First-principles data

TM run on WIr2Al8 intermetallic (Immm), (001) face, thickness t = 11.0 Å finished: computed energy band gap = 0.0 eV
DFT-HSE06 run on potassium lanthanum sulfide KLaS2 (R-3m) finished: computed energy band gap = 3.5 eV; vs experiment: KLaS2 (R-3m): band gap 3.82 eV (doped, band edge in photoluminescence excitation)
DFT-HSE06 run on vanadium oxide VO2 (I4/m) (remark: doubtful) finished: computed energy band gap = 1.1 eV; vs experiment: VO2 (monoclinic M1, P21/c): band gap 0.6 eV
DFT-HSE06 run on CuSn4 (P4/nbm), (101) surface, 4.3 Å film finished: computed energy band gap = 0.0 eV
HSE03 run on CoCu4 intermetallic, (0001) thin film, roughly 10 Å in thickness, a {111} face of the cubic parent, outermost copper substituted with silver finished: computed energy band gap = 0.0 eV
DFT-r2SCAN run on Na2Li2CaBi2 intermetallic (R-3m), (11-20) face, thickness t = 12.3 Å finished: computed energy band gap = 0.9 eV
DFT-HSE06 run on zirconium oxide Zr3O (R-3c) finished: computed energy band gap = 0.0 eV
HSEsol run on hafnium telluride HfTe3 (P21/m) finished: computed energy band gap = 0.0 eV
DFT-HSE06 run on thorium gold silicide ThAu2Si2 (I4/mmm) finished: computed energy band gap = 0.0 eV
DFT-HSE06 run on hafnium cobalt arsenide HfCoAs (Pnma), (100) face, thickness t = 9.6 Å finished: computed energy band gap = 0.0 eV
DFT-PBEsol run on MnFe2CoPt2 intermetallic (P4mm), (110) face, thickness t = 5.6 Å finished: computed energy band gap = 0.0 eV
DFT-HSE06 run on zirconium tin telluride ZrSnTe4 (Imma) finished: computed energy band gap = 0.0 eV
r2SCAN+rVV10 run on Zr2CoGa intermetallic (P21/m), (010) face, thickness t = 11.3 Å finished: computed energy band gap = 0.0 eV
PBEsol+D4 run on neptunium sulfide NpS (Fm-3m), (001) face, thickness t = 10.8 Å finished: computed energy band gap = 0.0 eV
r2SCAN+D3(BJ) run on hafnium palladium silicide HfPdSi (P21/m) finished: computed energy band gap = 0.0 eV
HISS run on LaTeO4F (C2/m), (110) face, thickness t = 11.8 Å finished: computed energy band gap = 6.2 eV
DFT (LDA) run on Y4ScAg5 intermetallic (P4/mmm), (101) face, thickness t = 10.3 Å finished: computed energy band gap = 0.0 eV
DFT-HSE06 run on thallium bismuth selenide Tl5BiSe4 (C2/m), (110) face, thickness t = 8.3 Å finished: computed energy band gap = 2.2 eV
DFT-r2SCAN run on CO2 (C2) finished: computed energy band gap = 8.3 eV
DFT-HSE06 run on ordered BaS0.25Se0.75 (R-3m), (11-20) face, thickness t = 4.6 Å finished: computed energy band gap = 3.3 eV
DFT-HSE06 run on Pd4AuCu intermetallic (P4/mmm), (101) face, thickness t = 10.7 Å finished: computed energy band gap = 0.0 eV
DFT-PBEsol run on CuZn3Ga (Cmcm), (010) surface, 5.7 Å film finished: computed energy band gap = 0.0 eV
DFT-HSE06 run on silver indium hafnium sulfide AgInHfS3 (Cmcm), (110) face, thickness t = 7.0 Å finished: computed energy band gap = 1.6 eV
DFT-r2SCAN run on Zn4O3S (I-42m), (100) face, thickness t = 9.6 Å finished: computed energy band gap = 0.5 eV